First-principles data

tetragonal VPtGa₂ in P4/mmm was studied in HSE, where its average volume per atom equals 14.3 Å3/atom. dry ice (CO₂) (at 2 GPa) was studied in DFT-LDA, where its average volume per atom equals 11.0 Å3/atom. In experiments on CO2 (Pa-3) at ambient pressure, the volume is 14.82 Å³/atom (150 K, diffraction). cubic PoO₂ in Fm-3m (+3% equibiaxial strain in (001)) was studied in PET-MAD-S 1.6+D3(BJ) (machine-learned potential), where its average volume per atom equals 14.0 Å3/atom. In experiments on unstrained PoO2 (Fm-3m), the volume is 15.33 Å³/atom (diffraction). Ba2Zn2AsSbF2 in P4mm (-1% uniaxial strain along [100]) was studied in HSE, where its average volume per atom equals 22.9 Å3/atom. orthorhombic K₂Li₄BiAs in Pmm2 was studied in rSCAN, where its average volume per atom equals 26.5 Å3/atom. Within r²SCAN, tetragonal RbMgH₂Cl in P4/mmm is found to have an average volume per atom of 18.7 Å3/atom. tetragonal Au₂Sn in P4/nmm was studied in MACE-MPA-0 (machine-learned potential), where its average volume per atom equals 21.2 Å3/atom. tetragonal Mg₂NbPd₃ in P4/mmm (+2% equibiaxial strain in (100)) was studied in MACE-MPA-0 (machine-learned potential), where its average volume per atom equals 16.6 Å3/atom. Al2BAs3 in I-4m2 (at 8 GPa) was studied in r²SCAN, where its average volume per atom equals 18.2 Å3/atom. Within r²SCAN, Rb3Bi3Te2SSe3 in Cm is found to have an average volume per atom of 34.0 Å3/atom. NbNi3 in Pmmn was studied in BLYP, where its average volume per atom equals 12.9 Å3/atom. As measured, it has a volume of 12.44 Å³/atom (diffraction). Within GGA-PBEsol, monoclinic InOF in P2₁/c is found to have an average volume per atom of 12.7 Å3/atom. Measurements on InOF (Fddd) find a volume of 12.48 Å³/atom (diffraction).